Si5C (Imm2) | GFN1-xTB (tight binding) | volume: 17.8 Å³ per atom
KBrF6 (potassium hexafluorobromate) (R-3m) | rMS-RPBEl | volume: 18.9 Å³ per atom
SrSnO3 (strontium stannate) (Cmcm), -0.8% [100] uniaxial strain | rigid-ion Morse (force field) | volume: 13.3 Å³ per atom; vs measured: unstrained SrSnO3 (Pnma): volume 13.13 Å³/atom (diffraction)
In5GaAs3PSb2 (P1), (010)-plane biaxial strain: +2.4% | DFT-PBEsol | volume: 29.3 Å³ per atom
Rb2LiAlF6 (P-3m1), (11-20)-plane biaxial strain: -1% | DFT-PBEsol | volume: 14.5 Å³ per atom
GaAl2As3 (I-4m2), -2% [001] uniaxial strain | PET-MAD-S 1.6 (machine-learned potential) | volume: 22.7 Å³ per atom
Ca5Se4Te (I4/m), (001)-plane biaxial strain: -2% | r2SCAN+D3(BJ)-ATM | volume: 26.1 Å³ per atom
Y2C3N6 (C2/m) | DFT (r2SCAN) | volume: 12.7 Å³ per atom